Computed values

compound & symmetry & system & theory & volume [Å³/atom] & measured \\
\hline
InGa5PBi5 & P3m1 & - & r2SCAN meta-GGA & 31 & - \\
Pb$_3$SnSeS$_3$ & Cm & - & r2SCAN meta-GGA & 27 & - \\
WAlO4 & Cmmm & +3.6% biaxial strain in the (010) plane & mBEEF & 10 & unstrained WAlO4 (C2/m): volume 9.78 Å³/atom (diffraction) \\
Au4Zn2Al & I4/mmm & - & optB86b-vdW & 17 & - \\